Q: What does DFT-PBE give for SiC in P3m1, No. 156?
A: The lowest optical phonon at the zone centre (negative if imaginary) is 182.1 cm⁻¹ and the mean electronic relative permittivity is 7.755.
Experimentally, SiC (α) has an electronic permittivity of 6.7 (from n squared).

Task: estimate the SCAN result for MnFeCoNi₉ in P4mm, No. 99.
Answer: density of states within about 0.4 eV of the Fermi level 0.649 states/eV per atom, spin polarisation near the Fermi level -53.82 % and largest spin moment on one atom 3.639 μB

Q: What does DFT (LDA) give for Ba₂SnTiO₆ in P4mm, No. 99 (remark: doubtful)?
A: The hole mass (harmonic mean over directions) is 1.085 m_e.

Task: estimate the DFT-PBEsol result for Sr₃HfMn₂O₉ in P4mm, No. 99 (ε_biax = -1.5% in the (001) plane).
Answer: volume 12 Å³ per atom

Task: estimate the MACE-MPA-0 (machine-learned potential) result for fluorite-type CoSi₂ ((001) plane strained biaxially by +1%, remaining dimensions unchanged).
Answer: energy relative to the unstrained cell 3.219 meV/atom and mean in-plane stress, positive in tension 3.849 GPa

Q: What does optB88-vdW give for ordered Ta₀.₈Nb₀.₂C in R3̄m, No. 166 ((0001) plane strained biaxially by +3%, remaining dimensions unchanged)?
A: The density of states within about 0.2 eV of the Fermi level is 0.374 states/eV per atom.

Q: What does rVV10 give for WSiC₂ in P3m1, No. 156 (remark: doubtful: it includes the strain energy of another functional's geometry)?
A: The formation energy is 0.2 eV per atom.

Task: estimate the DFT-r2SCAN result for MgTiO3 in R-3 (on the lattice of CdTiO3).
Answer: static dielectric constant 28
Measurements on unstrained MgTiO3 (R-3) find a static permittivity of 16 (ceramic, at 1 MHz).

Task: estimate the DFT (LDA) result for ordered W₀.₅Mo₀.₅ in Cmmm, No. 65 (remark: doubtful: it includes the strain energy of another functional's geometry).
Answer: formation energy 0.0 eV per atom

Q: What does SevenNet-0 (machine-learned potential) give for GeZrO₄ in Cmmm, No. 65?
A: The volume is 11 Å³ per atom.
In the lab, GeZrO4 (I41/a) shows a volume of 10.41 Å³/atom (diffraction).

Task: estimate the MACE-MPA-0 (machine-learned potential) result for Ti₃VAl₂C₂ in P3m1, No. 156 (ε_biax = +1% in the (0001) plane).
Answer: volume 14 Å³ per atom

Task: estimate the DFT-PBE result for Sr₂RuNbO₆ in P4/mmm, No. 123 (ε_[110] = -1%, uniaxial).
Answer: density of states within about 0.2 eV of the Fermi level 0.244 states/eV per atom, largest spin moment on one atom 0.877 μB, energy relative to the unstrained cell 0.891 meV/atom and uniaxial stress, positive in tension -2.010 GPa

Q: What does HSE03 give for an atomically thin sheet of SnS (biaxially strained in plane by +0.75%)?
A: The calculated smallest direct gap is 1.782 eV.

Task: estimate the PET-OMAD-S (machine-learned potential) result for WN in P6₃mc, No. 186.
Answer: volume 12 Å³ per atom
Measurements on WN (P-6m2) find a volume of 10.23 Å³/atom (diffraction).

Q: What does PBE+D3(BJ) give for MgHgI4 in P-4m2 (+1.5% biaxial strain in the (001) plane)?
A: The volume is 40 Å³ per atom.

Q: What does DFT-PBE give for ordered Mg₀.₂₅Cd₀.₇₅S₀.₅Se₀.₅ in Cm, No. 8 (remark: doubtful: it includes the strain energy of another functional's geometry)?
A: The formation energy is -0.8 eV per atom.